Relaxed structures from a DFT study of Li on Zr's site in HfZrO4 (Cmmm)

They can include metastable forms and reference structures, such as a clean host or a free molecule. Learned potentials proposed many of the starting structures, and made any amorphous part.

A periodic cell (Hf24LiO96Zr23, charge +1), relaxed in r2SCAN with forces of up to 0.15 eV/Å left:
144
Lattice="-13.71 0 0 -6.855 -6.8707 9.7154 -6.855 6.8707 9.7154" pbc="T T T"
Li -9.461 -0.56 1.632
Zr -3.575 0.012 1.642
O -11.058 0.681 1.774
O -11.612 0.41 3.084
O -15.809 0.01 3.204
Hf -13.8 0.052 3.214
Hf -6.865 0.015 3.258
O -4.768 -0.013 3.283
O -8.848 -0.026 3.353
O -10.326 -2.09 4.831
O -13.617 -1.287 4.79
Zr -10.165 0.018 4.807
O -13.711 1.333 4.845
Zr -13.697 -3.421 4.852
Zr -6.842 -3.428 4.857
O -17.13 -2.122 4.87
O -6.798 -1.329 4.883
Zr -17.113 -0.002 4.887
O -6.812 1.338 4.883
O -17.127 2.112 4.866
O -10.256 2.136 4.893
Zr -6.854 3.439 4.866
Hf -17.142 -3.461 6.458
O -5.502 -3.453 6.489
O -15.058 -3.433 6.471
O -12.364 -3.422 6.477
Hf -10.282 -3.412 6.46
O -8.196 -3.435 6.478
O -15.755 -0.03 6.47
Hf -13.65 0.006 6.468
O -11.601 0.019 6.459
O -8.91 0.01 6.454
Hf -6.817 0 6.478
O -4.737 -0.009 6.492
Hf -17.139 3.431 6.487
O -12.357 3.439 6.472
Hf -10.275 3.438 6.519
O -15.059 3.463 6.492
O -8.189 3.474 6.499
O -5.503 3.451 6.481
O -13.691 -5.54 8.063
O -17.184 -4.811 8.116
O -10.289 -4.75 8.087
Zr -13.709 -3.428 8.095
Zr -6.859 -3.419 8.098
O -17.127 -2.148 8.106
O -10.274 -2.102 8.089
O -13.694 -1.32 8.087
O -6.837 -1.319 8.099
Zr -17.089 0.017 8.101
Zr -10.279 0.004 8.066
O -13.689 1.324 8.084
O -6.832 1.334 8.096
O -17.116 2.097 8.078
O -10.264 2.123 8.115
Zr -13.694 3.444 8.101
Zr -6.832 3.438 8.105
O -17.177 4.778 8.122
O -10.29 4.777 8.113
O -13.685 5.56 8.07
O -6.778 -5.559 8.16
O -6.754 5.58 8.169
Hf -7.108 -6.854 9.731
Hf -13.758 -6.847 9.708
O -15.074 -3.495 9.725
O -19.221 -3.425 9.72
Hf -17.152 -3.427 9.663
O -12.371 -3.423 9.713
Hf -10.29 -3.423 9.709
O -8.205 -3.431 9.712
Hf -20.543 0.016 9.708
O -18.458 -0.034 9.708
O -15.769 -0.032 9.722
Hf -13.686 0.005 9.713
O -11.606 0.004 9.704
O -8.911 0.005 9.689
O -19.208 3.401 9.717
O -15.042 3.429 9.704
O -12.355 3.447 9.725
Hf -10.275 3.448 9.731
O -8.188 3.487 9.724
O -9.018 6.862 9.724
Hf -17.127 3.429 9.754
O -20.624 -5.524 11.289
O -13.669 -5.547 11.342
O -10.304 -4.759 11.328
Zr -20.566 -3.398 11.34
Zr -13.714 -3.435 11.34
O -17.105 -2.2 11.337
O -10.27 -2.11 11.333
O -20.558 -1.304 11.33
O -13.695 -1.323 11.331
Zr -17.133 -0.034 11.327
Zr -10.234 0.001 11.294
O -20.549 1.337 11.33
O -13.699 1.324 11.333
O -17.12 2.05 11.338
O -10.256 2.119 11.335
Zr -20.535 3.445 11.335
Zr -13.711 3.441 11.336
O -17.139 4.658 11.327
O -10.295 4.776 11.342
O -20.477 5.596 11.308
O -13.759 5.562 11.332
O -17.337 -4.84 11.442
O -22.629 0.004 12.949
O -15.761 -0.032 12.939
Hf -13.689 0.002 12.947
O -11.61 -0.001 12.915
O -12.354 3.441 12.948
Hf -10.273 3.442 12.949
O -21.898 3.478 12.945
Hf -17.131 3.451 12.916
O -21.915 -3.438 12.952
O -19.232 -3.394 12.975
O -15.067 -3.446 12.958
O -12.367 -3.426 12.959
Hf -10.287 -3.436 12.953
Hf -20.541 0.018 12.952
O -18.448 -0.029 12.967
O -19.214 3.409 12.957
O -15.042 3.427 12.968
Hf -17.152 -3.375 13.055
Zr -10.32 -0.013 14.515
Zr -20.58 -3.416 14.583
O -23.989 -2.112 14.571
O -17.123 -2.092 14.613
O -20.553 -1.31 14.563
O -13.676 -1.312 14.588
Zr -17.051 0.045 14.56
O -20.539 1.34 14.562
O -13.676 1.315 14.586
O -17.111 2.113 14.589
O -10.275 2.105 14.561
O -22.587 0 16.13
Hf -20.487 0.006 16.169
O -18.449 0.007 16.15
O -15.748 0.002 16.235
Hf -13.638 0.004 16.206
O -11.571 0 16.204
Zr -23.743 -0.027 17.709
Zr -17.197 0.016 17.775
O -22.621 0.004 19.344
O -18.508 0.005 19.411

A periodic cell (Hf24LiO96Zr23, atomic moments summing to 0.9 μB), relaxed in r2SCAN with forces of up to 0.11 eV/Å left:
144
Lattice="-13.71 0 0 -6.855 -6.8707 9.7154 -6.855 6.8707 9.7154" pbc="T T T"
Hf -6.882 0 0.004
Zr -3.493 -0.027 1.657
Li -9.946 0.33 1.72
O -15.8 -0.01 3.217
Hf -13.639 -0.011 3.238
Hf -6.895 -0.01 3.237
O -8.874 -0.057 3.29
O -11.672 -0.037 3.31
O -4.764 -0.026 3.262
Zr -10.28 -0.037 4.714
Zr -17.094 -0.028 4.848
O -10.273 2.092 4.849
O -3.418 2.098 4.824
Zr -13.707 3.42 4.847
Zr -6.846 3.42 4.845
Zr -13.718 -3.427 4.862
Zr -6.851 -3.431 4.863
O -10.271 -2.184 4.864
O -17.122 -2.143 4.865
O -13.748 -1.337 4.869
O -6.819 -1.346 4.869
O -13.731 1.322 4.859
O -6.829 1.321 4.863
Hf -17.137 3.433 6.4
Hf -17.135 -3.47 6.483
O -15.052 -3.471 6.48
O -8.19 -3.462 6.496
O -5.503 -3.46 6.469
O -12.35 -3.431 6.469
O -15.78 -0.006 6.486
Hf -13.683 0.003 6.475
O -11.627 -0.026 6.473
O -8.919 -0.035 6.476
Hf -6.856 -0.011 6.465
O -4.758 -0.01 6.474
O -15.054 3.431 6.462
O -12.363 3.425 6.476
Hf -10.282 3.39 6.461
O -8.201 3.427 6.463
O -5.506 3.435 6.472
Hf -10.272 -3.406 6.553
Zr -10.27 0.005 8.034
O -17.132 2.096 8.04
O -17.102 4.737 8.01
O -13.669 -5.549 8.072
O -17.171 -4.801 8.117
O -10.279 -4.775 8.108
Zr -13.692 -3.439 8.096
Zr -6.828 -3.446 8.106
O -17.125 -2.133 8.076
O -10.272 -2.121 8.127
O -13.712 -1.324 8.098
O -6.822 -1.34 8.099
Zr -17.133 -0.071 8.072
O -13.714 1.332 8.099
O -6.853 1.311 8.091
O -10.275 2.103 8.094
Zr -13.71 3.445 8.082
Zr -6.877 3.412 8.075
O -10.28 4.739 8.086
O -13.683 5.545 8.07
O -6.834 5.531 8.119
O -6.752 -5.585 8.157
Hf -17.143 3.355 9.547
Hf -10.273 -3.458 9.735
O -8.187 -3.464 9.713
O -19.204 -3.41 9.712
O -15.04 -3.434 9.699
O -12.352 -3.438 9.716
O -18.468 0.039 9.713
O -15.789 0.042 9.714
Hf -13.692 0.001 9.713
O -11.619 0 9.705
O -8.919 -0.007 9.699
Hf -6.851 -0.012 9.707
O -19.22 3.367 9.686
O -12.375 3.421 9.709
Hf -10.289 3.426 9.709
O -8.201 3.429 9.715
O -15.09 3.502 9.726
O -8.964 6.846 9.717
Hf -7.001 6.834 9.746
O -11.623 6.856 9.702
Hf -17.121 -3.464 9.752
O -18.414 6.338 9.803
O -17.938 5.33 10.557
O -20.524 -5.569 11.298
O -13.686 -5.548 11.335
O -10.284 -4.78 11.327
O -17.136 -4.69 11.313
Zr -20.537 -3.447 11.33
Zr -13.709 -3.443 11.329
O -17.125 -2.062 11.339
O -10.266 -2.122 11.325
O -20.537 -1.33 11.332
O -13.711 -1.32 11.335
Zr -17.133 0.015 11.321
Zr -10.259 -0.006 11.296
O -20.554 1.315 11.331
O -13.708 1.33 11.333
O -10.278 2.104 11.328
O -17.131 2.273 11.319
Zr -20.563 3.419 11.332
Zr -13.71 3.443 11.332
O -10.292 4.737 11.333
O -20.624 5.522 11.334
O -13.667 5.539 11.328
Hf -17.131 -3.511 12.914
Hf -10.272 -3.458 12.925
O -21.899 -3.447 12.934
O -12.354 -3.433 12.943
O -22.631 -0.003 12.943
O -11.616 0 12.932
O -15.775 0.058 12.941
O -21.902 3.404 12.947
O -19.184 3.464 12.945
O -15.094 3.47 12.94
O -19.213 -3.441 12.956
O -15.044 -3.435 12.952
Hf -20.551 -0.006 12.951
Hf -13.689 0.001 12.95
O -18.449 0.056 12.962
O -12.371 3.413 12.954
Hf -10.281 3.417 12.951
Hf -17.142 3.236 13.149
O -10.273 -2.12 14.534
Zr -10.297 -0.005 14.545
O -17.122 -2.142 14.571
O -20.535 -1.329 14.559
O -13.695 -1.321 14.574
Zr -17.068 -0.113 14.578
O -20.536 1.326 14.562
O -13.694 1.317 14.583
O -10.278 2.094 14.567
O -17.119 2.046 14.663
O -22.597 -0.012 16.15
Hf -20.506 0.001 16.174
O -18.449 -0.028 16.165
O -15.754 -0.019 16.217
Hf -13.642 -0.008 16.205
O -11.584 -0.021 16.196
Zr -23.782 -0.02 17.792
Zr -17.167 -0.024 17.803
O -22.592 0.001 19.37

A periodic cell (Hf24LiO96Zr23, charge +2, atomic moments summing to 0.9 μB), relaxed in r2SCAN with forces of up to 0.12 eV/Å left:
144
Lattice="-13.71 0 0 -6.855 -6.8707 9.7154 -6.855 6.8707 9.7154" pbc="T T T"
O -2.183 0.001 0.022
Hf -0.276 0.003 0.012
Li -9.222 -0.737 1.629
Zr -3.612 0.022 1.637
O -11.128 0.737 1.826
O -11.59 0.409 3.083
O -15.835 0.011 3.202
Hf -13.866 0.025 3.221
O -8.869 0.014 3.331
Hf -6.874 0.034 3.27
O -4.786 -0.01 3.29
O -10.314 -2.068 4.837
O -13.629 -1.289 4.794
O -13.7 1.323 4.828
Zr -13.702 -3.427 4.855
Zr -6.851 -3.423 4.859
O -17.133 -2.113 4.866
O -6.821 -1.319 4.888
Zr -17.128 0.006 4.898
Zr -10.101 0.032 4.869
O -6.825 1.34 4.9
O -17.132 2.119 4.871
O -10.251 2.154 4.897
Zr -13.716 3.445 4.873
Zr -6.852 3.444 4.876
Hf -17.14 -3.467 6.43
O -15.059 -3.43 6.473
O -12.363 -3.413 6.479
Hf -10.281 -3.395 6.473
O -8.194 -3.432 6.495
O -5.501 -3.448 6.487
O -15.753 -0.007 6.465
Hf -13.642 0.009 6.471
O -11.589 0.03 6.46
O -8.899 0.017 6.492
Hf -6.798 -0.002 6.496
O -4.735 0.004 6.502
O -12.357 3.435 6.479
Hf -17.139 3.452 6.485
O -15.056 3.456 6.484
O -8.191 3.471 6.505
O -5.503 3.454 6.485
Hf -10.276 3.431 6.551
O -13.7 -5.535 8.059
O -17.175 -4.782 8.118
O -10.294 -4.741 8.091
Zr -13.704 -3.424 8.092
Zr -6.847 -3.428 8.1
O -17.119 -2.109 8.066
O -10.277 -2.095 8.101
O -13.693 -1.314 8.089
O -6.824 -1.326 8.111
Zr -10.297 0.006 8.102
Zr -17.074 0.064 8.104
O -13.691 1.326 8.089
O -6.828 1.332 8.107
O -17.115 2.119 8.082
O -10.269 2.124 8.134
Zr -13.701 3.448 8.107
Zr -6.837 3.436 8.111
O -17.173 4.795 8.126
O -10.292 4.783 8.122
O -13.701 5.565 8.075
O -6.778 -5.563 8.171
O -6.766 5.578 8.168
Hf -17.135 -3.33 9.596
Hf -13.767 -6.829 9.7
O -19.193 -3.455 9.742
O -15.078 -3.493 9.731
O -12.37 -3.419 9.714
Hf -10.287 -3.419 9.716
O -8.197 -3.438 9.716
Hf -20.542 0.013 9.715
O -18.453 -0.037 9.707
O -15.772 -0.038 9.73
Hf -13.689 0.009 9.72
O -11.611 0.007 9.723
O -8.912 0.004 9.7
O -19.211 3.404 9.72
O -15.05 3.435 9.709
O -12.362 3.46 9.731
Hf -10.28 3.458 9.744
O -8.192 3.491 9.73
Hf -17.136 3.445 9.757
O -20.586 -5.541 11.293
O -13.659 -5.539 11.344
O -10.31 -4.755 11.334
Zr -20.574 -3.402 11.34
Zr -13.703 -3.429 11.343
O -17.117 -2.22 11.343
O -10.266 -2.108 11.339
O -20.548 -1.312 11.337
O -13.697 -1.32 11.336
Zr -17.141 -0.019 11.335
Zr -10.229 0.005 11.313
O -20.545 1.333 11.336
O -13.71 1.329 11.338
O -17.125 2.056 11.343
O -10.26 2.124 11.34
Zr -20.539 3.438 11.339
Zr -13.715 3.441 11.34
O -17.157 4.67 11.333
O -10.305 4.788 11.345
O -20.481 5.593 11.313
O -13.832 5.576 11.337
O -17.331 -4.96 11.501
O -15.766 -0.039 12.945
O -11.614 0.002 12.922
O -21.903 3.485 12.947
Hf -17.141 3.463 12.924
Hf -10.279 3.453 12.942
O -15.077 -3.458 12.955
O -21.907 -3.447 12.955
O -19.202 -3.44 12.959
O -12.368 -3.423 12.966
Hf -10.286 -3.431 12.957
O -22.628 0.003 12.959
Hf -20.542 0.015 12.957
O -18.446 -0.032 12.978
Hf -13.691 0.007 12.952
O -19.217 3.412 12.963
O -15.051 3.435 12.971
O -12.362 3.457 12.951
Hf -17.138 -3.292 13.118
Zr -10.325 -0.01 14.522
O -23.989 -2.106 14.572
O -20.542 -1.321 14.561
O -13.682 -1.309 14.593
Zr -17.048 0.085 14.57
O -20.541 1.337 14.564
O -13.684 1.32 14.589
O -17.112 2.134 14.595
O -10.277 2.11 14.551
O -17.12 -2.064 14.655
O -22.59 0.008 16.131
Hf -20.49 0.001 16.168
O -18.452 0.019 16.153
O -15.751 0.019 16.243
Hf -13.64 0.008 16.21
O -11.573 0.013 16.213
Zr -23.743 -0.007 17.713
Zr -17.201 0.023 17.775
O -22.639 0.027 19.363
O -18.526 0.003 19.408

A periodic cell (Hf12LiO48Zr11, charge +2, net moment 1 μB), relaxed in HSE06 with forces of up to 0.41 eV/Å left:
72
Lattice="6.855 -6.8707 0 -6.855 -6.8707 0 0 0 -9.7154" pbc="T T T"
O 1.336 -10.322 -9.711
Hf 3.398 -3.425 -9.711
O -0.045 -12.425 -8.165
O 0.066 -1.308 -8.151
Zr -0.035 -10.295 -8.119
O -3.454 -9.088 -8.124
O 3.395 -9.066 -8.114
O -0.126 -8.192 -8.129
Li -2.366 -7.64 -8.129
Zr 3.228 -6.877 -8.11
O 0.046 -5.549 -8.122
O 3.38 -4.839 -8.124
Zr 0.003 -3.451 -8.12
O -3.658 -5.016 -7.957
O -4.282 -6.155 -7.92
O -4.738 -6.487 -6.691
O -1.352 -10.345 -6.495
O 1.327 -10.308 -6.508
Hf -0.013 -6.852 -6.48
O 4.722 -6.923 -6.548
Hf 6.702 -6.868 -6.525
O 1.299 -3.465 -6.49
O -1.38 -3.434 -6.521
Hf 3.392 -3.427 -6.535
Hf 3.401 -10.15 -6.359
O -2.022 -6.893 -6.42
O 2.099 -6.94 -6.441
Zr -3.303 -6.867 -4.952
O 0 -12.44 -4.904
Zr -0.033 -10.312 -4.877
O -3.482 -8.945 -4.918
O 0.028 -8.222 -4.873
Zr 3.507 -6.799 -4.85
O 0.026 -5.536 -4.863
O 3.427 -4.759 -4.853
O -3.414 -4.748 -4.888
Zr -0.025 -3.446 -4.878
O 0.065 -1.311 -4.932
O 3.423 -8.957 -4.798
O 1.321 -10.352 -3.263
Hf -3.457 -10.265 -3.27
Hf -6.737 -6.879 -3.261
O -2.034 -6.868 -3.325
Hf 0.097 -6.9 -3.279
O 2.133 -6.871 -3.289
O -4.691 -6.848 -3.277
O 1.309 -3.413 -3.266
O -1.357 -10.298 -3.249
O 4.802 -6.871 -3.23
Hf -3.454 -3.516 -3.245
O -1.36 -3.433 -3.248
O 3.407 -8.978 -1.664
O 0.013 -8.214 -1.663
Zr -3.204 -6.888 -1.743
Zr 3.392 -6.801 -1.682
O 0.003 -5.544 -1.681
O 3.405 -4.76 -1.674
O 0.07 -12.449 -1.586
Zr -0.013 -10.311 -1.64
O -3.496 -8.937 -1.618
O -3.487 -4.801 -1.585
Zr -0.007 -3.448 -1.646
O 0.068 -1.318 -1.591
Hf 3.405 -10.184 -0.125
O -2.086 -6.883 -0.118
O 2.057 -6.926 -0.06
Hf -0.063 -6.844 -0.051
O -1.35 -10.336 -0.04
O 4.659 -6.935 -0.006
Hf 6.576 -6.885 -0.02
O -1.38 -3.462 -0.004
O 1.305 -3.471 -0.031

A periodic cell (Hf12LiO48Zr11, charge +1), relaxed in HSE06 with forces of up to 0.11 eV/Å left:
72
Lattice="6.855 -6.8707 0 -6.855 -6.8707 0 0 0 -9.7154" pbc="T T T"
Hf 3.403 -3.433 -9.711
O -0.082 -12.4 -8.165
Zr -0.034 -10.278 -8.115
O -3.445 -9.091 -8.125
O 3.413 -9.058 -8.111
O -0.073 -8.186 -8.129
Li -2.634 -7.434 -8.129
Zr 3.257 -6.896 -8.104
O 0.02 -5.542 -8.12
O 3.388 -4.841 -8.125
Zr -0.005 -3.442 -8.116
O 0.07 -1.296 -8.148
O -4.213 -6.17 -7.964
O -3.656 -4.868 -8
O -4.751 -6.445 -6.692
O -1.355 -10.335 -6.489
O 1.299 -10.272 -6.485
Hf -0.017 -6.856 -6.485
O 4.748 -6.905 -6.543
Hf 6.762 -6.832 -6.529
O 1.301 -3.462 -6.494
O -1.367 -3.421 -6.508
Hf 3.399 -3.433 -6.537
Hf 3.39 -10.243 -6.403
O -2.014 -6.915 -6.396
O 2.106 -6.925 -6.448
Zr -3.367 -6.872 -5.004
O -0.004 -12.425 -4.88
Zr -0.037 -10.295 -4.872
O -3.496 -8.964 -4.913
O 0.036 -8.209 -4.866
Zr 3.519 -6.838 -4.863
O 0.035 -5.525 -4.869
O -3.415 -4.762 -4.858
O 3.43 -4.78 -4.853
Zr -0.025 -3.434 -4.88
O 0.084 -1.3 -4.934
O 3.415 -8.98 -4.827
O -2.042 -6.877 -3.354
O 1.316 -10.337 -3.257
Hf -6.748 -6.879 -3.255
O -4.707 -6.867 -3.28
Hf 0.083 -6.88 -3.283
O 2.13 -6.889 -3.29
O 1.305 -3.418 -3.259
Hf 3.393 -3.424 -3.269
O -1.366 -10.291 -3.244
O 4.799 -6.906 -3.224
Hf -3.456 -3.476 -3.235
O -1.357 -3.412 -3.244
Zr -3.2 -6.903 -1.78
O 0.012 -8.203 -1.668
Zr 3.375 -6.849 -1.67
O 0.003 -5.537 -1.675
O 3.405 -4.785 -1.671
O 0.068 -12.439 -1.59
Zr -0.018 -10.295 -1.637
O -3.501 -8.954 -1.624
O 3.396 -9.011 -1.612
O -3.495 -4.827 -1.603
Zr -0.01 -3.442 -1.635
O 0.077 -1.312 -1.579
Hf 3.389 -10.296 -0.057
O -2.083 -6.892 -0.146
O -1.354 -10.323 -0.041
O 1.311 -10.301 -0.009
O 2.059 -6.911 -0.046
O 4.675 -6.925 -0.013
Hf 6.593 -6.866 -0.011
Hf -0.072 -6.85 -0.041
O -1.374 -3.463 -0.004
O 1.305 -3.468 -0.024

A periodic cell (Hf12LiO48Zr11, net moment 1 μB), relaxed in HSE06 with forces of up to 0.16 eV/Å left:
72
Lattice="6.855 -6.8707 0 -6.855 -6.8707 0 0 0 -9.7154" pbc="T T T"
O -1.369 -10.253 -9.691
O 1.324 -10.283 -9.706
Hf -0.041 -6.861 -9.707
Hf 6.688 -6.885 -9.672
O 4.724 -6.833 -9.699
Hf -3.429 -3.464 -9.673
O -4.679 -7.388 -9.598
O -4.221 -8.357 -8.85
O 0.023 -12.406 -8.118
Zr 0.013 -10.293 -8.087
O 3.413 -8.929 -8.078
O 0.043 -8.197 -8.089
Zr 3.341 -6.881 -8.056
O 0.019 -5.53 -8.082
O -3.43 -4.682 -8.103
O 3.416 -4.619 -8.109
Zr -0.003 -3.442 -8.09
O -0.073 -1.333 -8.08
Li -3.046 -6.509 -7.994
O -1.378 -10.272 -6.494
O 1.316 -10.314 -6.459
Hf -6.787 -6.859 -6.462
Hf -0.036 -6.869 -6.46
O 4.75 -6.801 -6.498
Hf -3.434 -3.506 -6.5
O -1.325 -3.445 -6.47
O 1.368 -3.395 -6.481
O -4.818 -6.868 -6.385
O -2.02 -6.892 -6.4
O 2.128 -6.821 -6.429
Hf 3.421 -3.648 -6.309
Zr -3.445 -6.894 -5
O -3.416 -9.038 -4.893
O -3.422 -4.778 -4.852
Zr -0.017 -3.418 -4.851
O -0.03 -12.398 -4.824
Zr -0.008 -10.3 -4.845
O 3.444 -9.01 -4.836
O 0.054 -8.211 -4.843
Zr 3.539 -6.982 -4.844
O 0.052 -5.518 -4.844
O 3.441 -4.82 -4.78
O -0.044 -1.322 -4.827
O -2.027 -6.894 -3.264
Hf 0.061 -6.861 -3.251
O 2.136 -6.889 -3.255
O -1.336 -10.308 -3.217
O 1.326 -10.323 -3.231
Hf -3.431 -10.242 -3.226
Hf -6.766 -6.859 -3.206
O -4.721 -6.899 -3.218
O 4.793 -6.879 -3.187
Hf -3.438 -3.486 -3.233
O -1.342 -3.46 -3.229
O 1.338 -3.404 -3.237
O -3.394 -8.983 -1.651
Zr -3.222 -6.868 -1.686
Zr 0.012 -10.286 -1.607
O 3.431 -8.991 -1.629
O 0.054 -8.204 -1.625
Zr 3.388 -6.942 -1.636
O 0.041 -5.531 -1.638
O -3.473 -4.793 -1.587
O 3.423 -4.765 -1.642
Zr -0.009 -3.441 -1.619
O 0.012 -1.326 -1.575
O 0.074 -12.42 -1.54
O -2.028 -6.841 -0.095
Hf 3.417 -3.518 -0.124
O 2.104 -6.829 -0.002
O 1.333 -3.485 -0.01
O -1.33 -3.421 -0.001

A periodic cell (Hf12LiO48Zr11, charge -1), relaxed in HSE06 with forces of up to 0.33 eV/Å left:
72
Lattice="6.855 -6.8707 0 -6.855 -6.8707 0 0 0 -9.7154" pbc="T T T"
O 1.313 -10.277 -9.704
O -1.373 -10.24 -9.696
Hf -0.013 -6.871 -9.709
O 4.788 -6.865 -9.698
O 2.139 -6.828 -9.707
Hf -3.438 -3.448 -9.671
Hf -0.037 -0.076 -9.678
O -4.665 -7.349 -9.604
O -3.971 -8.395 -8.843
O 0.033 -12.423 -8.123
Zr -0.003 -10.311 -8.095
O 3.421 -8.927 -8.071
O 0.038 -8.208 -8.093
Zr 3.407 -6.864 -8.069
O 0.038 -5.539 -8.081
O -3.452 -4.684 -8.112
O 3.423 -4.592 -8.107
Zr -0.007 -3.46 -8.102
O -0.05 -1.356 -8.059
Li -3.328 -6.65 -8.006
O -1.382 -10.263 -6.494
O 1.307 -10.321 -6.464
Hf -6.77 -6.865 -6.459
Hf -0.051 -6.878 -6.472
O 2.133 -6.826 -6.458
O 4.767 -6.804 -6.484
Hf -3.441 -3.52 -6.508
O -1.335 -3.462 -6.475
O 1.352 -3.398 -6.478
O -4.806 -6.863 -6.363
O -2.023 -6.893 -6.38
Hf 3.405 -3.596 -6.314
Zr -3.424 -6.887 -4.96
O -3.419 -9.028 -4.868
Zr 3.493 -6.972 -4.851
Zr -0.028 -3.43 -4.856
O -0.026 -12.396 -4.835
Zr -0.011 -10.305 -4.848
O 3.436 -9 -4.842
O 0.057 -8.218 -4.844
O 0.052 -5.528 -4.849
O -3.431 -4.765 -4.846
O 3.428 -4.808 -4.822
O -0.045 -1.331 -4.828
Hf -3.442 -10.29 -3.208
O -1.338 -10.333 -3.219
O 1.315 -10.322 -3.234
Hf -6.771 -6.861 -3.213
O -4.741 -6.877 -3.222
O -2.038 -6.876 -3.224
Hf 0.036 -6.868 -3.244
O 2.138 -6.877 -3.241
O 4.791 -6.838 -3.209
Hf -3.452 -3.466 -3.224
O -1.356 -3.478 -3.242
O 1.325 -3.418 -3.247
O -3.394 -8.969 -1.707
Zr -0.005 -10.301 -1.602
O 3.433 -8.967 -1.633
O 0.072 -8.219 -1.628
Zr -3.28 -6.863 -1.606
Zr 3.433 -6.891 -1.62
O 0.074 -5.538 -1.648
O -3.496 -4.769 -1.587
O 3.407 -4.73 -1.603
Zr -0.024 -3.461 -1.629
O -0.026 -1.348 -1.619
O 0.107 -12.435 -1.53
O -1.971 -6.779 -0.15
Hf -3.483 -10.247 -0.061
O 1.289 -3.505 -0.029
O -1.343 -3.428 -0.002

A periodic cell (Hf12LiO48Zr11, charge -3), relaxed in HSE06 with forces of up to 0.21 eV/Å left:
72
Lattice="6.855 -6.8707 0 -6.855 -6.8707 0 0 0 -9.7154" pbc="T T T"
Hf -3.426 -10.235 -9.68
Hf -3.426 -3.506 -9.677
O -0.018 -12.403 -8.1
Zr 0.002 -10.306 -8.099
O -3.428 -9.032 -8.099
O 3.43 -8.966 -8.1
O 0.024 -8.211 -8.1
Li -3.463 -6.91 -8.075
Zr 3.431 -6.87 -8.1
O 0.021 -5.533 -8.1
O 3.431 -4.771 -8.1
O -3.427 -4.707 -8.099
Zr 0 -3.436 -8.099
O -0.02 -1.34 -8.1
O -1.323 -10.298 -6.477
O 1.326 -10.314 -6.477
Hf -3.426 -10.237 -6.517
Hf -6.793 -6.872 -6.482
Hf -0.059 -6.872 -6.48
O 2.098 -6.87 -6.481
O 4.762 -6.871 -6.48
Hf -3.426 -3.506 -6.521
O -1.323 -3.444 -6.476
O 1.326 -3.429 -6.478
O -4.828 -6.876 -6.367
O -2.019 -6.877 -6.357
O -0.041 -12.399 -4.851
Zr 0.002 -10.306 -4.861
O 3.429 -8.974 -4.86
Zr -3.425 -6.872 -4.945
Zr 3.429 -6.872 -4.872
O 3.43 -4.769 -4.861
Zr 0.003 -3.436 -4.861
O -3.427 -8.998 -4.846
O 0.051 -8.216 -4.848
O 0.048 -5.527 -4.85
O -3.427 -4.745 -4.848
O -0.043 -1.344 -4.85
O -1.329 -10.293 -3.242
O 1.333 -10.323 -3.243
Hf 3.43 -10.286 -3.242
Hf -6.819 -6.871 -3.242
O -4.783 -6.871 -3.243
O -2.069 -6.871 -3.243
Hf -0.032 -6.872 -3.242
O 2.097 -6.87 -3.243
O 4.763 -6.87 -3.243
O -1.329 -3.451 -3.242
Hf 3.43 -3.458 -3.242
O 1.333 -3.422 -3.243
O -0.043 -12.399 -1.635
Zr 0.002 -10.306 -1.623
O -3.427 -8.998 -1.639
O 3.428 -8.974 -1.625
O 0.053 -8.216 -1.637
Zr 3.429 -6.872 -1.613
O 0.05 -5.527 -1.636
O 3.429 -4.768 -1.623
O -3.427 -4.745 -1.636
Zr 0.003 -3.436 -1.623
O -0.044 -1.344 -1.636
Zr -3.426 -6.871 -1.536
O -4.832 -6.876 -0.122
O -2.015 -6.877 -0.133
O -1.323 -10.297 -0.007
O 1.326 -10.315 -0.007
Hf -6.794 -6.872 -0.003
Hf -0.057 -6.872 -0.004
O 2.099 -6.871 -0.004
O 4.761 -6.871 -0.005
O -1.322 -3.444 -0.008
O 1.326 -3.428 -0.007

A periodic cell (Hf12LiO48Zr11, charge -2, net moment 1 μB), relaxed in HSE06 with forces of up to 0.30 eV/Å left:
72
Lattice="6.855 -6.8707 0 -6.855 -6.8707 0 0 0 -9.7154" pbc="T T T"
O -1.354 -10.263 -9.697
Hf -3.426 -3.52 -9.693
O 1.357 -3.394 -9.696
O -0.021 -12.391 -8.1
Zr 0.019 -10.3 -8.101
O 3.43 -8.986 -8.1
O -3.429 -8.938 -8.1
O 0.028 -8.204 -8.1
Zr 3.429 -6.902 -8.1
Li -3.463 -6.728 -8.08
O 0.023 -5.52 -8.1
O 3.43 -4.764 -8.099
O -3.428 -4.708 -8.099
Zr -0.017 -3.43 -8.1
O -0.026 -1.333 -8.1
O -1.354 -10.264 -6.503
O 1.323 -10.314 -6.472
Hf -6.797 -6.862 -6.483
Hf -0.055 -6.863 -6.484
O 2.104 -6.869 -6.478
O 4.755 -6.868 -6.478
Hf -3.426 -3.519 -6.507
O -1.321 -3.443 -6.472
O 1.356 -3.393 -6.503
O -4.826 -6.865 -6.376
O -2.023 -6.868 -6.367
Hf 3.429 -3.529 -6.428
O -0.051 -12.385 -4.854
Zr -0.001 -10.291 -4.859
O -3.427 -9.025 -4.869
O 3.429 -8.997 -4.854
O 0.046 -8.206 -4.851
Zr -3.426 -6.887 -4.948
Zr 3.429 -6.931 -4.864
O 0.056 -5.513 -4.854
Zr 0.004 -3.422 -4.859
O -0.041 -1.335 -4.852
O -3.426 -4.764 -4.846
O 3.429 -4.785 -4.84
Hf -3.426 -10.288 -3.242
O -1.336 -10.281 -3.242
O 1.324 -10.321 -3.242
Hf -6.818 -6.859 -3.241
O -4.783 -6.887 -3.243
O -2.07 -6.887 -3.242
Hf -0.035 -6.859 -3.241
O 2.098 -6.887 -3.242
O 4.761 -6.887 -3.242
Hf -3.426 -3.454 -3.241
O -1.321 -3.45 -3.242
O 1.339 -3.411 -3.242
O -0.051 -12.384 -1.63
Zr -0.001 -10.292 -1.624
O -3.427 -9.026 -1.615
O 3.429 -8.996 -1.629
O 0.048 -8.207 -1.634
Zr 3.429 -6.932 -1.62
O 0.057 -5.513 -1.631
O -3.427 -4.765 -1.637
O 3.429 -4.785 -1.644
Zr 0.004 -3.422 -1.624
O -0.041 -1.336 -1.633
Zr -3.426 -6.887 -1.532
O -4.828 -6.868 -0.111
O -2.02 -6.869 -0.122
Hf 3.428 -3.529 -0.056
O 1.324 -10.314 -0.012
Hf -6.798 -6.863 -0.001
Hf -0.053 -6.863 -0.001
O 2.104 -6.868 -0.006
O 4.755 -6.868 -0.006
O -1.322 -3.444 -0.012
